First-principles data

LiZrRhPb (space group No. 216) by PBEsol => Poisson's ratio (Hill) 0.299, longitudinal sound velocity v_l (polycrystalline) 4.540 km s⁻¹, shear sound speed (polycrystalline) 2.429 km s⁻¹, elastic Debye temperature θ_D 314.2 K
W3Ga (space group No. 223) by r²SCAN => Poisson's ratio (Hill) 0.275, longitudinal sound velocity v_l (polycrystalline) 5.289 km s⁻¹, shear sound speed (polycrystalline) 2.946 km s⁻¹, elastic Debye temperature θ_D 392.9 K
MgCd3S4 (space group No. 215) by r²SCAN => Poisson's ratio (Hill) 0.365, longitudinal sound velocity v_l (polycrystalline) 4.550 km s⁻¹, shear sound speed (polycrystalline) 2.098 km s⁻¹, elastic Debye temperature θ_D 241.6 K
Al3NPSb (space group No. 156) by PBEsol => Poisson's ratio (Hill) 0.341, longitudinal sound velocity v_l (polycrystalline) 5.445 km s⁻¹, shear sound speed (polycrystalline) 2.673 km s⁻¹, elastic Debye temperature θ_D 336.3 K
RbLiSeO4 (space group No. 216) by PBEsol => Poisson's ratio (Hill) 0.393
YPd7 (space group No. 225) by SG4 => Poisson's ratio (Hill) 0.352, longitudinal sound velocity v_l (polycrystalline) 4.693 km s⁻¹, shear sound speed (polycrystalline) 2.243 km s⁻¹, elastic Debye temperature θ_D 300.9 K
Sr2AlAu (space group Amm2) by PBEsol => Poisson's ratio (Hill) 0.350, longitudinal sound velocity v_l (polycrystalline) 3.015 km s⁻¹, shear sound speed (polycrystalline) 1.447 km s⁻¹, elastic Debye temperature θ_D 155.0 K
TiNbWRu (space group Pmmm) by PBEsol => Poisson's ratio (Hill) 0.314, longitudinal sound velocity v_l (polycrystalline) 5.693 km s⁻¹, shear sound speed (polycrystalline) 2.967 km s⁻¹, elastic Debye temperature θ_D 397.4 K
TiNbZn (space group No. 44) by PBEsol => Poisson's ratio (Hill) 0.294, longitudinal sound velocity v_l (polycrystalline) 5.714 km s⁻¹, shear sound speed (polycrystalline) 3.084 km s⁻¹, elastic Debye temperature θ_D 407.1 K
Sr8RuRh3 (space group No. 221) by HSE06 => Poisson's ratio (Hill) 0.348, longitudinal sound velocity v_l (polycrystalline) 3.166 km s⁻¹, shear sound speed (polycrystalline) 1.530 km s⁻¹, elastic Debye temperature θ_D 160.4 K
Pb3P4 (space group No. 215) by r²SCAN (remark: doubtful: two programs disagree under PBEsol) => Poisson's ratio (Hill) 0.255
VRhGe (space group No. 216) by LDA => Poisson's ratio (Hill) 0.355, longitudinal sound velocity v_l (polycrystalline) 5.887 km s⁻¹, shear sound speed (polycrystalline) 2.793 km s⁻¹, elastic Debye temperature θ_D 376.5 K
NaLiS (space group No. 216) by PBEsol => Poisson's ratio (Hill) 0.327, longitudinal sound velocity v_l (polycrystalline) 5.448 km s⁻¹, shear sound speed (polycrystalline) 2.760 km s⁻¹, elastic Debye temperature θ_D 342.8 K
NaLi3HfS4 (space group No. 215) by MACE-MPA-0 (machine-learned potential) => Poisson's ratio (Hill) 0.250, longitudinal sound velocity v_l (polycrystalline) 4.158 km s⁻¹, shear sound speed (polycrystalline) 2.401 km s⁻¹, elastic Debye temperature θ_D 270.6 K
zinc-blende InBi by PET-OMAD-S (machine-learned potential) => Poisson's ratio (Hill) 0.318, longitudinal sound velocity v_l (polycrystalline) 2.774 km s⁻¹, shear sound speed (polycrystalline) 1.434 km s⁻¹, elastic Debye temperature θ_D 142.3 K; vs experimental value: InBi (P4/nmm): Debye temperature = 139.8 K (calorimetric, low-temperature specific heat)
Ba2ScHfO6 (space group No. 225) by r²SCAN => Poisson's ratio (Hill) 0.261, longitudinal sound velocity v_l (polycrystalline) 6.182 km s⁻¹, shear sound speed (polycrystalline) 3.518 km s⁻¹, elastic Debye temperature θ_D 476.5 K
Nb3Cu (space group No. 65) by PBEsol => Poisson's ratio (Hill) 0.370, longitudinal sound velocity v_l (polycrystalline) 5.247 km s⁻¹, shear sound speed (polycrystalline) 2.385 km s⁻¹, elastic Debye temperature θ_D 317.3 K
RuNiGaMg (space group No. 47) by PBEsol => Poisson's ratio (Hill) 0.273, longitudinal sound velocity v_l (polycrystalline) 5.850 km s⁻¹, shear sound speed (polycrystalline) 3.268 km s⁻¹, elastic Debye temperature θ_D 458.1 K
Y2MnNi3Ge4 (space group No. 21) by r²SCAN => Poisson's ratio (Hill) 0.277, longitudinal sound velocity v_l (polycrystalline) 5.533 km s⁻¹, shear sound speed (polycrystalline) 3.072 km s⁻¹, elastic Debye temperature θ_D 404.8 K
TaRuIrAl (space group No. 47) by PBEsol => Poisson's ratio (Hill) 0.324, longitudinal sound velocity v_l (polycrystalline) 5.292 km s⁻¹, shear sound speed (polycrystalline) 2.698 km s⁻¹, elastic Debye temperature θ_D 367.9 K
Au by r²SCAN => Poisson's ratio (Hill) 0.443, longitudinal sound velocity v_l (polycrystalline) 3.093 km s⁻¹, shear sound speed (polycrystalline) 0.991 km s⁻¹, elastic Debye temperature θ_D 129.1 K; vs experimental value: Poisson's ratio = 0.422 (cast), longitudinal speed of sound = 3.24 km/s (polycrystal, 295 K), transverse speed of sound = 1.2 km/s (approximate), Debye temperature = 164 K (calorimetric)
TaIrNi (space group Imm2) by PBEsol => Poisson's ratio (Hill) 0.355, longitudinal sound velocity v_l (polycrystalline) 4.793 km s⁻¹, shear sound speed (polycrystalline) 2.274 km s⁻¹, elastic Debye temperature θ_D 315.6 K
ScIrCoAl (space group No. 216) by HSE06 => Poisson's ratio (Hill) 0.230, longitudinal sound velocity v_l (polycrystalline) 6.051 km s⁻¹, shear sound speed (polycrystalline) 3.582 km s⁻¹, elastic Debye temperature θ_D 490.0 K
B2 PdIn by r²SCAN => Poisson's ratio (Hill) 0.383, longitudinal sound velocity v_l (polycrystalline) 4.118 km s⁻¹, shear sound speed (polycrystalline) 1.792 km s⁻¹, elastic Debye temperature θ_D 232.1 K
HfCu4Pt (space group No. 216) by PBEsol => Poisson's ratio (Hill) 0.328, longitudinal sound velocity v_l (polycrystalline) 4.726 km s⁻¹, shear sound speed (polycrystalline) 2.392 km s⁻¹, elastic Debye temperature θ_D 339.0 K
Pb2AlTaO6 (space group Fm-3m) by vdW-DF2 => Poisson's ratio (Hill) 0.283, longitudinal sound velocity v_l (polycrystalline) 5.408 km s⁻¹, shear sound speed (polycrystalline) 2.976 km s⁻¹, elastic Debye temperature θ_D 419.9 K
Mo3Ni (space group Cmmm) by PBEsol => Poisson's ratio (Hill) 0.338, longitudinal sound velocity v_l (polycrystalline) 6.237 km s⁻¹, shear sound speed (polycrystalline) 3.086 km s⁻¹, elastic Debye temperature θ_D 426.9 K
LiTiPtGa (space group F-43m) by PBEsol => Poisson's ratio (Hill) 0.279, longitudinal sound velocity v_l (polycrystalline) 5.162 km s⁻¹, shear sound speed (polycrystalline) 2.858 km s⁻¹, elastic Debye temperature θ_D 394.0 K
Sr2Ge (space group No. 225) by LDA => Poisson's ratio (Hill) 0.262, longitudinal sound velocity v_l (polycrystalline) 3.793 km s⁻¹, shear sound speed (polycrystalline) 2.153 km s⁻¹, elastic Debye temperature θ_D 218.6 K
BaLa3Pd (space group No. 221) by PBEsol => Poisson's ratio (Hill) 0.411, longitudinal sound velocity v_l (polycrystalline) 2.780 km s⁻¹, shear sound speed (polycrystalline) 1.081 km s⁻¹, elastic Debye temperature θ_D 107.6 K
La2ZnIn (space group No. 25) by PBEsol => Poisson's ratio (Hill) 0.273, longitudinal sound velocity v_l (polycrystalline) 3.057 km s⁻¹, shear sound speed (polycrystalline) 1.710 km s⁻¹, elastic Debye temperature θ_D 189.9 K
Ba3MgO (space group No. 221) by optB88-vdW => Poisson's ratio (Hill) 0.313, longitudinal sound velocity v_l (polycrystalline) 3.261 km s⁻¹, shear sound speed (polycrystalline) 1.701 km s⁻¹, elastic Debye temperature θ_D 174.5 K